Simulation summary

ScZrRhCu (F-43m) by r2SCAN -> lattice parameter a 6.503 Å, D$_{calc}$ 7.309 g/cm^3, mean nearest-neighbor separation 2.816 Å, shortest Cu nearest-neighbour distance 2.816 Å, longest Cu bond length in the first coordination shell 2.816 Å
Al$_{4}$NP$_{2}$As (Pmm2, No. 25) by PBEsol -> B$_{0}$ 97 GPa
CdO (Fm-3m), +2.4% biaxial strain in the (001) plane, other dimensions held by SCAN -> N(E) within ~0.2 eV of E$_{F}$ 0.102 states/eV per atom, elastic strain energy 14.10 meV per atom, avg. in-plane stress (+ = tension) 6.812 GPa
Cu$_{9}$Au$_{2}$Al (P$\bar{3}$m1, No. 164) by MS-B86bl -> volume 12.7 Å^3/atom
Sr$_{4}$TeSe$_{3}$ (R$\bar{3}$m, No. 166) by PBEsol -> ΔE$_{f}$ -1.99 eV per atom
ZrKCsF$_{6}$ (P312, No. 149) by r2SCAN -> volume 23.2 Å^3/atom
alpha-Ge$_{3}$N$_{4}$, +3.6% (11$\bar{2}$0) biaxial strain by PBEsol -> calculated band gap 1.75 eV
HfBa$_{2}$Se$_{4}$ (I4/mmm, No. 139), +1.5% (001) biaxial strain by DD-RSH-CAM -> calculated direct band gap 1.638 eV
In$_{2}$Ag$_{2}$Te$_{3}$Se (C2, No. 5) by OFR2 (remark: doubtful: the gap is so narrow that the bands may be inverted) -> reciprocal of the direction-averaged inverse hole effective mass 0.095 m_0
gamma-GaSe (R3m) by DD-PBE0 -> calculated direct band gap 1.698 eV [experiment: band gap 2.01 eV (295 K, photoluminescence peak)]
ScSr$_{2}$O$_{3}$Cl (P4/nmm, No. 129), +3% uniaxial strain parallel to [110] by r2SCAN -> elastic strain energy 7.491 meV per atom, longitudinal stress in uniaxial tension (+) or compression (−) 4.717 GPa
GaZnSbS (Cm, No. 8) by r2SCAN -> calculated band gap 0.24 eV